Calculated properties

## FeC2N2S2 in C2/m, sheet, 2 layers
r2SCAN+rVV10 results
maximum spin magnetic moment on a single atom: 3.511 μ_B

## Al$_{4}$GaInN$_{6}$ in P3m1, V$_\text{N}^{×}$ (site 1 of 6), 36-atom simulation cell
PBE results
maximum spin magnetic moment on a single atom: 0.089 μ_B

## TiHf2NbO8 in C2/m
AM05 results
maximum spin magnetic moment on a single atom: 0.117 μ_B

## ordered Hf$_{0.5}$Zr$_{0.5}$SiO$_{4}$ in I$\bar{4}$m2, Ta$_\text{Hf}$, 1-in-4 replacement
PBE results
remark: doubtful
maximum spin magnetic moment on a single atom: 0.451 μ_B

## MgMn3F8 in Immm, neutral F vacancy (site 3 of 3), 24-atom cell
PBE results
maximum spin magnetic moment on a single atom: 4.618 μ_B

## VTiO$_{4}$, sheet
RPBE results
maximum spin magnetic moment on a single atom: 0.971 μ_B

## Bi$_{2}$MnP$_{2}$I$_{2}$ in R$\bar{3}$m
LDA results
maximum spin magnetic moment on a single atom: 4.092 μ_B

## rutile CoF$_{2}$
r2SCAN results
maximum spin magnetic moment on a single atom: 2.603 μ_B
measured: ordered moment = 2.57 μB (rutile, powder, for Co, neutron diffraction)

## Al3NO3 in R-3m, C substituting for N, 1 in 4
PBE results
maximum spin magnetic moment on a single atom: 0.412 μ_B

## ramsdellite MnO$_{2}$
LDA results
remark: not the ground state
maximum spin magnetic moment on a single atom: 2.361 μ_B
measured: MnO2 (rutile, P42/mnm): ordered moment = 2.34 μB (for Mn, neutron scattering)

## CrOCl in Pmmn
r2SCAN results
maximum spin magnetic moment on a single atom: 2.912 μ_B

## 2H-MoS2 in P63/mmc, Bi substituting for Mo, under +1% of biaxial strain in the (0001) plane, 1 in 8
r2SCAN results
maximum spin magnetic moment on a single atom: 0.233 μ_B